Computed values

Within DFT (r2SCAN), ordered Cd0.25Zn0.75Se (P-43m) is found to have an average LO phonon energy of 29 meV, an optical dielectric constant entering the Fröhlich polaron model of 6.46 and a zero-frequency permittivity ε(0) used in polaron modelling of 9.7.
normal spinel manganese gallate was studied in DFT (r2SCAN), where its heat of formation equals -2.07 eV per atom.
Within DFT (r2SCAN), L21 Cu2TiAl is found to have a K_0 of 150 GPa.
Al1 Ga3 Sc3 (Cmcm) was studied in DFT (r2SCAN), where its heat of formation equals -0.62 eV per atom.
Within DFT-LDA, SiTe2 (P-3m1) is found to have a G of 11 GPa and an elastic modulus (E) of 30 GPa.
Within r2SCAN+rVV10, luzonite Cu3AsS4 is found to have a computed band gap E_g of 0.00 eV. Experimentally, it has a band gap of 1.2 eV.
Within r2SCAN, without spin-orbit coupling, over all directions, Ca1 Sc2 Se4 (Fd-3m) is found to have an electron band mass of 0.72 m_0.
Within an optimally tuned hybrid (PBE-based), ordered Cd0.2Zn0.8O (I-4m2) is found to have a tuned fraction of short-range exact exchange of 24.4 % and a ⟨r²⟩ − ⟨r⟩² of the Wannier function used for tuning of 1.05 Å².
Ba7 Bi3 O2 (I4/mmm) was studied in r2SCAN+rVV10, where its G equals 19 GPa and its elastic modulus (E) equals 49 GPa.
Ca7 Ga3 N2 (Cmmm) was studied in DFT (r2SCAN), where its magnetic moment equals 0.00 Bohr magnetons per atom.
Within DFT (r2SCAN), a (01-11)-oriented surface of lutetium oxysulfide (P-3m1) is found to have a γ_surf of 0.87 J/m2.
Within hybrid DFT (HSE06), Ca3SnF2 (Cmcm) is found to have a computed band gap E_g of 1.46 eV.